DFT results

compound & symmetry & experiment & functional & volume [Å3/atom] \\
\hline
MnNi5Cu3Zn & Cm & - & r2SCAN & 11 \\
Mn2BrCl3 & P21 & - & r²SCAN+U & 24 \\
CN & Pnnm & - & r2SCAN & 6 \\
AlLiRb2F6 & Fm-3m, No. 225 & - & r²SCAN+rVV10 & 13 \\
AlSiP & Pnma, No. 62 & - & LAK & 21 \\
Ga2Li3 & R-3m, No. 166 & volume = 15.30 Å³/atom (diffraction) & r2SCAN & 15 \\
S3O4Cl6 & C2, No. 5 & - & r²SCAN+D4 & 22 \\
bismuth arsenide & R3m, No. 160 & - & vdW-DF-cx & 27 \\
ULa2O6 & P-3m1, No. 164 & - & r2SCAN & 14 \\
FeRbS2 & C2/c, No. 15 & - & r2SCAN & 27 \\
HfO2HCl & C2/m, No. 12 & - & HSE06 & 15 \\
InAgZr2 & I4/mmm, No. 139 & - & optB86b-vdW & 21 \\
TaCsS3 & Cmc21, No. 36 & - & PBE & 30 \\
CsPbBiBr6 & P21/m & - & r²SCAN+rVV10 & 36 \\
Fe5LaAs3 & P21/m, No. 11 & - & r2SCAN & 16 \\
Tl3ScLu2 & P4/mmm, No. 123 & - & r2SCAN & 24 \\
TmPd2In & Fm-3m & - & r2SCAN & 19 \\
Co7Nb2 & Fmmm, No. 69 & - & r2SCAN & 12 \\
Ruddlesden-Popper barium orthostannate & I4/mmm, No. 139 & volume = 16.17 Å³/atom (diffraction) & r2SCAN & 16 \\
PdAsS & P213, No. 198 & volume = 17.56 Å³/atom (diffraction) & r2SCAN & 18 \\
CoRbOBr2 & Pbcm, No. 57 & - & r²SCAN+rVV10 & 25 \\
3C-SiC & F-43m & volume = 10.35 Å³/atom (diffraction) & PBE & 10 \\
ZrBeN2 & I-42d, No. 122 & - & r2SCAN & 10 \\
Y3EuS4 & Pmmm, No. 47 & - & r2SCAN & 22 \\